First-principles data

Crystal	Symmetry	Functional	Remark	Result	lab value
As2 Sn1 Zn1	P$\bar{4}$m2	r2SCAN+rVV10	-	∂E$_g$/∂p 68.0 meV/GPa; theoretical band gap volume deformation potential -4.45 eV; theoretical volume deformation potential of the minimum direct band gap -4.45 eV; incompressibility K 65.4 GPa	As2 Sn1 Zn1 (I-42d): pressure slope of the gap 82 meV/GPa (absorption)
Cu2Ga2TeS3	C2	r2SCAN	-	∂E$_g$/∂p 55.0 meV/GPa; theoretical band gap volume deformation potential -4.12 eV; theoretical volume deformation potential of the minimum direct band gap -4.12 eV; incompressibility K 74.9 GPa	-
C2 Cl1 Co1 Na3 O6	Fd$\bar{3}$	r2SCAN+U	-	∂E$_g$/∂p 12.1 meV/GPa; theoretical band gap volume deformation potential -0.66 eV; theoretical volume deformation potential of the minimum direct band gap -0.77 eV; slope of ln(magnetic moment) vs. ln(volume) -0.01; incompressibility K 55.1 GPa	-
Ca3 O8 V2	C2/m	r2SCAN	-	∂E$_g$/∂p 34.8 meV/GPa; theoretical band gap volume deformation potential -2.37 eV; theoretical volume deformation potential of the minimum direct band gap -2.46 eV; incompressibility K 68.0 GPa	Ca3 O8 V2 (trigonal whitlockite-related, R3c): bulk modulus 69 GPa (296 K, high-pressure synchrotron powder XRD)
Sr2VMoO6	I4/mmm	r2SCAN+U	-	∂E$_g$/∂p -32.4 meV/GPa; theoretical band gap volume deformation potential 5.38 eV; slope of ln(magnetic moment) vs. ln(volume) 0.23; incompressibility K 166 GPa	-
Ga1 Sb1 Se5 Sr2	Cmc2$_1$	r2SCAN+rVV10	-	∂E$_g$/∂p -35.0 meV/GPa; theoretical band gap volume deformation potential 1.57 eV; theoretical volume deformation potential of the minimum direct band gap 0.32 eV; incompressibility K 44.9 GPa	-
Al1 F1 O4 Se1	C2/c	r2SCAN	-	∂E$_g$/∂p 58.5 meV/GPa; theoretical band gap volume deformation potential -4.51 eV; theoretical volume deformation potential of the minimum direct band gap -4.51 eV; incompressibility K 77.2 GPa	-
NaErO2	C2/c	r2SCAN	4f levels left out	∂E$_g$/∂p 82.6 meV/GPa; theoretical band gap volume deformation potential -8.53 eV; theoretical volume deformation potential of the minimum direct band gap -8.53 eV; incompressibility K 103 GPa	-